Computed values

PBE run on ordered Ge2.5Sn0.5N4 (Pm) finished: mean distance from the Sn site to its 4 nearest neighbours = 2.007 Å
PET-MAD-S 1.6 (machine-learned potential) run on Na3YBr6 (Fm-3m), at a pressure of 2 GPa finished: volume = 31.7 Å³ per atom
PBE run on Ni4Ti3Al (Im-3m) finished: volume = 13.3 Å³ per atom
r2SCAN run on Pb2SnSeTe2 (Imm2), (010)-plane biaxial strain: +1.6% finished: longest distance from Sn to its first shell of neighbours = 3.291 Å, strain normal to the (010) plane = -0.226 %
PBE run on ZrNb5C6 (C2/m) finished: volume = 11.5 Å³ per atom
PBEsol run on NaPSeTe (P3m1) finished: lattice constant a = 4.449 Å, lattice constant c = 7.212 Å, density = 3.499 g/cm³, mean distance to the nearest neighbour = 2.564 Å, shortest distance from Te to its first shell of neighbours = 2.390 Å, longest distance from Te to its first shell of neighbours = 2.390 Å
PBE+D3(BJ) run on Ag (Fm-3m) finished: mean Fermi velocity = 14.19 10⁵ m/s, Drude plasma energy (mean over directions) = 9.203 eV, resistivity times mean free path, ρλ (mean over directions) = 8.384 10⁻¹⁶ Ω m² [measured: plasma energy 9.17 eV (Drude fit to measured dielectric function)]
PBE run on MoCo2As12 (C2/c) finished: largest spin moment on one atom = 0.000 μB
rSCAN run on ordered Ta0.5Nb0.5C (C2/m) finished: theoretical band gap = 0.00 eV
SevenNet-0 (machine-learned potential) run on zinc-blende GaAs (F-43m) finished: shear modulus (Hill average) = 26.41 GPa, Young's modulus (Hill average) = 68.85 GPa, elastic constant C11 = 85.38 GPa, elastic constant C12 = 44.89 GPa, elastic constant C44 = 31.55 GPa, Poisson's ratio (Hill average) = 0.303 [measured: shear modulus 47 GPa (polycrystal, 298 K), Young's modulus 117 GPa, C11 118.8 GPa (single crystal, 293 K, ultrasonic), C12 53.8 GPa (zincblende, 300 K, recommended value), C44 59.6 GPa (zincblende), Poisson's ratio 0.244 (isotropic average of measured elastic constants)]
MACE-MPA-0+D3(BJ) (machine-learned potential) run on GaAlS3 (R32) finished: shear modulus (Hill average) = 36.59 GPa, Young's modulus (Hill average) = 97.81 GPa, elastic constant C11 = 160.1 GPa, elastic constant C12 = 83.25 GPa, elastic constant C13 = 61.09 GPa, elastic constant C33 = 167.7 GPa
PBEsol run on rock-salt AgCl finished: theoretical smallest direct gap = 2.853 eV [measured: smallest direct gap 5.1 eV (roughly, at an unstated temperature, from the absorption edge)]
rSCAN run on NbMo2 (P-3m1), (0001)-plane biaxial strain: +1.2% (remark: doubtful) finished: mean Fermi velocity = 7.557 10⁵ m/s
PBE0@PBE run on HfPtS2Se2 (P3m1), -1% uniaxial strain along [1-100] (remark: doubtful: the step to a band edge, which was taken from another method's bands, may not hold here) finished: theoretical band gap = 1.83 eV
LDA run on SnSi3 (P3m1), -0.8% uniaxial strain along [11-20] finished: mean transverse strain = 0.191 %
WC run on InLiO (P4/mmm) finished: density of states within about 0.2 eV of the Fermi level = 0.152 states/eV per atom
PBE run on HfZr2O6 (C2) finished: volume = 25.3 Å³ per atom
revPBE+D3(BJ) run on Ca4NSbBr2 (I-4m2), at 1 GPa finished: mean electron mass = 0.41 electron masses
LDA run on cubic AlSb, (001)-plane biaxial strain: -3% (remark: without LO-TO splitting) finished: top optical phonon = 331 cm⁻¹ [measured: unstrained AlSb (F-43m): highest zone-centre phonon 319 cm⁻¹ (infrared reststrahlen reflectivity)]
PBE run on RuNiGe2 (P2_1), (010)-plane biaxial strain: +1% finished: longest distance from Ru to its first shell of neighbours = 3.040 Å, strain normal to the (010) plane = -1.060 %
HSE03 run on Ba2InNbO6 (P4/mmm), +3% biaxial strain in the (001) plane finished: theoretical smallest direct gap = 2.389 eV
PBE run on ordered Si0.5Ge0.5 (P-6m2), ε_[11-20] = -0.8%, uniaxial finished: volume = 21.9 Å³ per atom
PBE+D3(BJ) run on AlBNP (P-6m2) finished: lattice constant a = 3.157 Å, lattice constant c = 6.503 Å, density = 2.449 g/cm³, mean distance to the nearest neighbour = 1.822 Å, shortest distance from N to its first shell of neighbours = 1.822 Å, longest distance from N to its first shell of neighbours = 1.822 Å
PET-OMat-S (machine-learned potential) run on CoNi3GeSi (P3m1) finished: lowest optical phonon at the zone centre (negative if imaginary) = 104.3 cm⁻¹
PBEsol run on ordered W0.25Mo0.75 (Cmmm), ε_[010] = -3%, uniaxial (remark: doubtful) finished: mean Fermi velocity = 7.249 10⁵ m/s, energy relative to the unstrained cell = 13.57 meV/atom
revTPSS run on MnSbO3 (R3m), (0001)-plane biaxial strain: -2% finished: largest spin moment on one atom = 3.643 μB
PBEsol run on Ca4PSbO (I4mm), (001)-plane biaxial strain: +1.6% finished: lattice constant a = 4.599 Å, lattice constant c = 15.72 Å, density = 3.287 g/cm³, mean distance to the nearest neighbour = 2.576 Å, shortest distance from P to its first shell of neighbours = 2.867 Å, longest distance from P to its first shell of neighbours = 3.289 Å
PBE run on BaGa2As2 (P2_1/c), (001)-plane biaxial strain: -1.2% finished: energy relative to the unstrained cell = 1.211 meV/atom, mean in-plane stress, positive in tension = -0.596 GPa
PBE run on ordered Hf0.5Ti0.5N (Pmmn), at a pressure of 3 GPa finished: lattice constant a = 3.051 Å, lattice constant b = 5.283 Å, lattice constant c = 5.247 Å, density = 9.989 g/cm³, mean distance to the nearest neighbour = 2.176 Å, shortest distance from Hf to its first shell of neighbours = 2.220 Å
PBEsol run on La3C2I (P-3m1) finished: energy of formation = -0.50 eV per atom
GFN1-xTB (tight binding) run on GaAl2As3 (P3m1) finished: volume = 22.4 Å³ per atom
PBE run on B2 AuMg (Pm-3m) (remark: without LO-TO splitting) finished: top optical phonon = 190 cm⁻¹